Crystal, Space group, Functional, G-modulus [GPa], Modulus of elasticity in tension [GPa], observed
PbK2F4, "Pbam, orthorhombic", r2SCAN, 14, 36, -
Sr(OH)2·H2O, "Pmc21, orthorhombic", r2SCAN+rVV10, 23, 61, -
NbCu2KS4, "Ama2, orthorhombic", r2SCAN+rVV10, 13, 34, -
orthorhombic dimolybdenum carbide, -, r2SCAN, 156, 400, "shear modulus 139 GPa (ultrasonic pulse-echo), Young's modulus 351 GPa (ultrasonic pulse-echo)"
VOsTe3, "P21/m, monoclinic", r2SCAN+rVV10, 22, 54, -
FeMn4Ge3, "P-31m, trigonal", r2SCAN, 60, 152, -
AuTa, "P4/mmm, tetragonal", r2SCAN, 83, 221, -
alpha-sodium molybdate, -, r2SCAN, 33, 85, -
Y4Al2O, I4/mmm, r2SCAN, 41, 104, -
Ge2Te3, "C2, monoclinic", r2SCAN, 7, 17, -
Fe5Ni2, C2/m, PBEsol, 127, 316, -
zinc blende GeSi, "F-43m, cubic", r2SCAN+rVV10, 64, 154, -
OsCa2H6, "Fm-3m, cubic", r2SCAN, 45, 109, -
Ir5Sn7, I4mm, r2SCAN, 68, 179, -
AlHf3O, "Cmcm, orthorhombic", r2SCAN, 88, 222, -
Al11O15N, "P1, triclinic", r2SCAN, 128, 322, -
Ti4C3N, R-3m, r2SCAN, 211, 502, -
phosphorus pentoxide, "Fdd2, orthorhombic", r2SCAN, 25, 64, "P2O5 (amorphous): shear modulus 12.1 GPa, Young's modulus 31.1 GPa"
AlInSb2, "I-42d, tetragonal", r2SCAN+rVV10, 27, 69, -
LiMn2N3, Cmc21, r2SCAN, 40, 107, -
Zr6Co7Al16, Fm-3m, r2SCAN, 101, 244, -
Ir2ScO6, "P-31m, trigonal", r2SCAN, 51, 140, -
Zr2Li6O7, "C2/c, monoclinic", r2SCAN, 71, 178, -
InRu3V2, "P4/mmm, tetragonal", r2SCAN, 91, 239, -